First-principles data

* InGa₃Se₄ (P3m1), S_Se defect (site 3 of 4), on 1 of 16 sublattice sites: PBE+rVV10L (remark: doubtful: it includes the strain energy of another functional's geometry) substitution energy E_sub -0.2 eV
* Li (Fm-3m): GGA-PBEsol DOS within ~0.4 eV of EF 0.494 states/eV per atom, free-carrier plasma energy averaged over all directions 6.652 eV, (ρλ)_avg over directions 9.330 10⁻¹⁶ Ω m²; vs experiment: Li (Im-3m): plasma energy = 6.4 eV (by fitting optical data)
* CSi₃ (P4̄m2): GFN1-xTB (tight binding) DOS within ~0.4 eV of EF 0.111 states/eV per atom
* zinc-blende aluminum antimonide, (110) surface, 11.0 Å thick film: HSE06@PBE calculated bandgap 1.1 eV; vs experiment: bulk AlSb (zincblende, F-43m): band gap = 1.6 eV (0 K)
* In₃Ga₂P₂As₃ (R3m): MACE-MPA-0+D3(BJ) (machine-learned potential) enthalpy of formation -0.2 eV per atom
* MgZn (P6₃/mmc), V_Mg⁰ defect (6-fold site), 36 atoms/cell: GGA-PBEsol (remark: doubtful) DOS within ~0.4 eV of EF 0.309 states/eV per atom
* dititanium nitride (R3̄m): PET-MAD-S 1.6 (machine-learned potential) enthalpy of formation -1.4 eV per atom; vs experiment: Ti2N (P42/mnm): formation enthalpy = -397.4 kJ/mol (handbook value quoted as experimental)
* InGaSc₂O₆ (Cm): GGA-PBE density ρ 4.679 g/cc, average nearest-neighbor distance ⟨dNN⟩ 1.966 Å, lattice parameter along the a axis 13.28 Å, unit-cell edge length b 3.294 Å, lattice constant c 6.165 Å, interaxial angle β in the conventional cell 102.9 deg
* zinc-blende indium(III) phosphide (F4̄3m), (110) surface, 8.3 Å thick film: GGA-PBEsol average nearest-neighbor distance ⟨dNN⟩ 2.520 Å, film thickness t from the outermost nuclear positions 6.731 Å, minimum atomic pair distance r_min 2.510 Å
* Hf₂Ti₂CN₃ (R3̄m): GGA-PBEsol lattice parameter along the a axis 3.107 Å, lattice constant c 30.24 Å
* TaAl (P6̄m2), (112̄0) surface, 4.4 Å thick film: GGA-PBE WF 3.9 eV
* B11 TiAg (P4/nmm), (100) surface, 8.7 Å thick film: GGA-PBE average nearest-neighbor distance ⟨dNN⟩ 2.776 Å, film thickness t from the outermost nuclear positions 7.376 Å, minimum atomic pair distance r_min 2.670 Å
* CdZn₄SSe₄ (Cm), Sb_Zn defect (site 1 of 4), on 1 of 12 sublattice sites: RPBE+D3 (remark: doubtful: it includes the strain energy of another functional's geometry) substitution energy E_sub 2.4 eV
* SnPtSe₄ (C2/m), nanosheet, thickness of 2 layers: DFT-LDA valence band maximum below the vacuum level 5.6 eV
* zinc, (101̄0)-oriented film, thickness ~11 Å, Pb replacing the outermost Zn atoms: GGA-PBEsol DOS within ~0.2 eV of EF 0.332 states/eV per atom
* TiSnSe4 (P-3m1), neutral H interstitial, 24-atom cell: PBE+D3(BJ) largest displacement of a host atom 0.162 Å
* ZrTiN₂ (R3̄m), (101̄0) surface, 3.6 Å thick film: DFT-LDA DOS within ~0.2 eV of EF 0.665 states/eV per atom
* BiSbSeTe2 (C2/m): HSE calculated minimum direct energy gap 0.421 eV
* Pt4InSb (C2/m): r²SCAN (remark: doubtful: it includes the strain energy of another functional's geometry) enthalpy of formation -0.3 eV per atom
* PtAuSn₈ (C222): PET-MAD-S 1.6 (machine-learned potential) incompressibility 54 GPa
* SnGe₃ (R3m), (112̄0) surface, 6.3-Å-thick slab passivated with hydrogen: DFT-LDA valence band maximum below the vacuum level 4.4 eV
* B2 AlIr (Pm3̄m): GGA-PBE (remark: doubtful) DOS within ~0.4 eV of EF 0.258 states/eV per atom
* CuCrTe₂ (P4̄m2): rev-vdW-DF2 min. optical phonon freq. at Γ (imag. as negative) 71.45 cm^-1
* BiSbSe₃ (Cm), nanosheet, thickness of 2 layers: optB88-vdW calculated minimum direct energy gap 0.478 eV
* InGaTe₂ (R3̄m), Pb_In defect, on 1 of 7 sublattice sites: GGA-PBEsol DOS within ~0.4 eV of EF 0.384 states/eV per atom
* Na₂PdAuPb₂ (F222): r²SCAN mean atomic volume 23 Å³ per atom
* CrB-type niobium monoboride (Cmcm), (001) surface, 7.9 Å thick film: MACE-MPA-0 (machine-learned potential) E_surf 2.9 J m-2
* HfPt₂S₅Te (Cm): r²SCAN+D3(BJ) mean atomic volume 21 Å³ per atom
* TiSSe (P3m1), nanosheet, thickness of 3 layers: DFT-LDA DOS within ~0.2 eV of EF 0.255 states/eV per atom
* SrPb (Cmcm), (010) surface, 12.4 Å thick film: GGA-PBE DOS within ~0.2 eV of EF 0.421 states/eV per atom
* Zn₅S₃Te₂ (C2), (100) surface, 8.9 Å thick film: r²SCAN valence band maximum below the vacuum level 5.6 eV
* CsRbGeF₆ (F4̄3m), (110) surface, 12.7 Å thick film: HSE06@PBE conduction band minimum below the vacuum level 1.9 eV